DFT-PBEsol predicts that Ag5CdPb2 (Pmm2) has a volume of 20 Å³ per atom.
PET-OMAD-S (machine-learned potential) gives Mg2ZnO3 (P-3m1) a volume of 9 Å³ per atom.
PET-MAD-S 1.6 (machine-learned potential) predicts that LaTaN2O (Fmmm, no. 69) (under uniaxial strain of -1% in the [010] direction) has a volume of 13 Å³ per atom.
r2SCAN+rVV10 gives ordered InP0.5Sb0.5 (P-4m2, no. 115) a volume of 30 Å³ per atom.
MACE-MPA-0 (machine-learned potential) gives B1 CrN (remark: not the ground state) a volume of 9 Å³ per atom. When it is measured, the volume is 8.92 Å³/atom (diffraction).
DFT-PBEsol predicts that Al4P2AsSb (Pmm2, no. 25) (at 1.5 GPa) has a volume of 23 Å³ per atom.
SevenNet-l3i5 (machine-learned potential) predicts that monoclinic AlNbO4 (C2/m, no. 12) has a volume of 12 Å³ per atom.
SevenNet-l3i5 (machine-learned potential) gives PbGeO2 (Cmc21) a volume of 17 Å³ per atom.
MACE-MPA-0 (machine-learned potential) predicts that SrLiSn (P63/mmc, no. 194) has a volume of 29 Å³ per atom.
DFT-PBEsol predicts that BaTiNi2Sb2 (R3m, no. 160) (under uniaxial strain of -2% in the [0001] direction) has a volume of 22 Å³ per atom.
DFT-PBE gives CuAlCr4S8 (F-43m, no. 216) (at 12 GPa) a volume of 16 Å³ per atom.
RPBE predicts that Ge4S2SeTe (Cm, no. 8) (under uniaxial strain of -1.5% in the [001] direction) (remark: doubtful: it relaxed to a cell whose proportions differ from the given one's by over 8%) has a volume of 26 Å³ per atom.
rigid-ion Morse (force field) gives MgNi2O3 (P-3m1, no. 164) (-2% (0001) biaxial strain) a volume of 9 Å³ per atom.
DFT-PBE predicts that SrEu3O4 (Pm-3m, no. 221) has a volume of 17 Å³ per atom.
DFT-PBE predicts that CoPtSi2Ge2 (R-3m) has a volume of 16 Å³ per atom.
AM05 predicts that Ni2W3 (Immm, no. 71) has a volume of 14 Å³ per atom.